Simulation summary

- FePt2Ni [P4/mmm]: DFT-PBE lattice parameter a 2.717 Å, unit-cell parameter c 7.418 Å, calculated density 15.30 g/cm3, average distance from each atom to its closest neighbor 2.669 Å, minimum distance between any two atoms 2.667 Å [experimental value: a = 3.871, c = 3.635 Å (ferronickelplatinum), density = 15.39 g/cm³ (ferronickelplatinum)]
- low-pressure Mg₃BN₃: DFT-PBE lattice parameter a 3.563 Å, unit-cell parameter c 16.14 Å [experimental value: a = 3.545, c = 16.035 Å (diffraction)]
- RuIr3O8 [Cmmm], Bi-for-Ir substitution (site 2 of 2), substitution level 1/6: DFT-PBE lattice parameter a 6.554 Å, b-axis lattice constant 6.491 Å, unit-cell parameter c 6.446 Å, avg. dopant–NN distance (6 neighbors) 2.193 Å, relative change in mean atomic volume 5.022 %
- Zr₂IrAuSn₂ [R3m]: DFT-PBEsol lattice parameter a 4.509 Å, unit-cell parameter c 22.02 Å, calculated density 10.39 g/cm3, average distance from each atom to its closest neighbor 2.704 Å, minimum distance between any two atoms 2.625 Å
- MgCu2-type ZrV₂: DFT-PBE lattice parameter a 7.353 Å [experimental value: a = 7.419 Å (diffraction)]
- CrBO3 [R-3c], Co substituting for Cr, 1 in 8: DFT-PBEsol lattice parameter a 4.551 Å, unit-cell parameter c 14.09 Å, avg. dopant–NN distance (6 neighbors) 1.939 Å, relative change in mean atomic volume -1.278 %
- ordered Sn₀.₂₅Si₁.₂₅Ge₀.₅C [P1]: DFT-r2SCAN lattice parameter a 3.418 Å, b-axis lattice constant 5.982 Å, unit-cell parameter c 9.028 Å
- Ga₂NP [P3m1]: DFT-PBEsol lattice parameter a 3.503 Å, unit-cell parameter c 5.841 Å, calculated density 4.935 g/cm3, average distance from each atom to its closest neighbor 2.064 Å, minimum distance between any two atoms 1.954 Å
- TiGeSi [Fdd2]: DFT-PBEsol lattice parameter a 4.876 Å, b-axis lattice constant 8.616 Å, unit-cell parameter c 8.356 Å
- HfZr4TiN6 [Cm], O substituting for N (site 3 of 6), 1 in 18: DFT-r2SCAN lattice parameter a 12.15 Å, b-axis lattice constant 3.141 Å, unit-cell parameter c 7.689 Å, avg. dopant–NN distance (6 neighbors) 2.322 Å, relative change in mean atomic volume 0.079 %
- K2TaNbO6 [R3m], Ti substituting for Nb, 1 in 4: DFT-PBE lattice parameter a 5.705 Å, unit-cell parameter c 14.00 Å, avg. dopant–NN distance (6 neighbors) 2.034 Å, relative change in mean atomic volume -0.620 %
- C15 SrPt₂, Au_Pt, 1 in 16: DFT-PBE lattice parameter a 7.902 Å, avg. dopant–NN distance (6 neighbors) 2.824 Å, relative change in mean atomic volume 0.834 %
- Hf₂TiCN₂ [I4mm]: DFT-PBEsol lattice parameter a 3.155 Å, unit-cell parameter c 13.31 Å, calculated density 11.15 g/cm3, average distance from each atom to its closest neighbor 2.165 Å, mean Ti–neighbor distance (6 nearest neighbors) 2.211 Å
- WNbSe₂Te₂ [P3m1]: rVV10 lattice parameter a 3.544 Å, unit-cell parameter c 13.67 Å, calculated density 7.704 g/cm3, average distance from each atom to its closest neighbor 2.675 Å, mean Se–neighbor distance (3 nearest neighbors) 2.612 Å
- VMoN₂ [P3̄m1]: DFT-PBEsol lattice parameter a 2.780 Å, unit-cell parameter c 5.442 Å
- SnPS₃, Pb_Sn in a sheet, 1 in 6: DFT-PBE lattice parameter a 6.669 Å, thickness d from the bottommost to the topmost atom 3.440 Å, avg. dopant–NN distance (6 neighbors) 3.029 Å, relative change in area per atom 0.348 %
- ordered HfS₀.₄Se₁.₆ [P3m1], Sb_Se (site 2 of 8), 4.17% Sb: PBE+D3(BJ) lattice parameter a 3.690 Å, unit-cell parameter c 30.11 Å, avg. dopant–NN distance (3 neighbors) 2.880 Å, relative change in mean atomic volume -0.460 %
- Al₃Zn [Pm3̄m], Cu_Al, 1 in 24: DFT-PBE lattice parameter a 4.008 Å, avg. dopant–NN distance (12 neighbors) 2.792 Å, relative change in mean atomic volume -1.221 %
- Ni2TiO4 [Fd-3m], Al substituting for Ti, 25% Al: DFT-PBEsol lattice parameter a 8.215 Å, avg. dopant–NN distance (4 neighbors) 1.811 Å, relative change in mean atomic volume -1.879 %
- Li4RhH4 [I4/m]: DFT-PBEsol lattice parameter a 6.231 Å, unit-cell parameter c 4.025 Å [experimental value: a = 6.338, c = 4.113 Å (tetragonal, single crystal, single-crystal X-ray diffraction)]
- Sb2SSeTe [R3m], Br substituting for S, under -1.5% of biaxial strain in the (0001) plane, 1 in 7: PBE+D3(BJ) lattice parameter a 3.997 Å, unit-cell parameter c 29.12 Å, avg. dopant–NN distance (6 neighbors) 3.073 Å, relative change in mean atomic volume 1.507 %
- Zn₂BVAs₄ [I4̄]: DFT-PBEsol lattice parameter a 5.348 Å, unit-cell parameter c 10.87 Å, calculated density 5.259 g/cm3, average distance from each atom to its closest neighbor 2.206 Å, minimum distance between any two atoms 2.074 Å
- MgPbC₂N₄ [C2/m]: DFT-PBE lattice parameter a 10.01 Å, b-axis lattice constant 3.559 Å, unit-cell parameter c 6.513 Å
- ordered WS₁.₇₅Te₀.₂₅ [Cm]: PBE+D3(BJ) lattice parameter a 11.05 Å, b-axis lattice constant 6.383 Å, unit-cell parameter c 6.533 Å, calculated density 8.152 g/cm3, average distance from each atom to its closest neighbor 2.433 Å, β (conventional cell) 106.1 deg
- ordered Hf₀.₂₅Zr₀.₅Ti₀.₂₅N [P2/m], S_N (next to 2 Hf, 1 Ti and 3 Zr), 25% S: DFT-r2SCAN lattice parameter a 5.722 Å, b-axis lattice constant 3.300 Å, unit-cell parameter c 5.743 Å, avg. dopant–NN distance (6 neighbors) 2.524 Å, relative change in mean atomic volume 13.63 %
- FeRh₂Ni [P6̄m2]: DFT-PBEsol (remark: doubtful) lattice parameter a 2.613 Å, unit-cell parameter c 8.126 Å, calculated density 11.07 g/cm3, average distance from each atom to its closest neighbor 2.513 Å, minimum distance between any two atoms 2.495 Å
- WTiMo2S8 [P-6m2]: r2SCAN+D3(BJ) lattice parameter a 3.204 Å, unit-cell parameter c 24.52 Å
- Ru₃CoNi₄ [P2/m]: DFT-PBEsol lattice parameter a 4.428 Å, b-axis lattice constant 2.526 Å, unit-cell parameter c 8.415 Å
- NbWTe₄ [P6̄m2]: rev-vdW-DF2 lattice parameter a 3.601 Å, unit-cell parameter c 13.89 Å
- MgTe [I4/mmm], Al_Mg, under +1.5% of biaxial strain in the (001) plane, 1 in 16: DFT-PBEsol lattice parameter a 4.239 Å, unit-cell parameter c 5.852 Å, avg. dopant–NN distance (6 neighbors) 2.894 Å, relative change in mean atomic volume -0.175 %
- Ga₅AlAsSb₅ [Cm], Sn_Ga (site 4 of 5), 10% Sn: DFT-PBE lattice parameter a 16.16 Å, b-axis lattice constant 4.405 Å, unit-cell parameter c 10.40 Å, avg. dopant–NN distance (4 neighbors) 2.826 Å, relative change in mean atomic volume 2.419 %
- Au₄PbBi [I4̄m2], under -0.8% of biaxial strain in the (001) plane: DFT-PBE lattice parameter a 5.697 Å, unit-cell parameter c 8.147 Å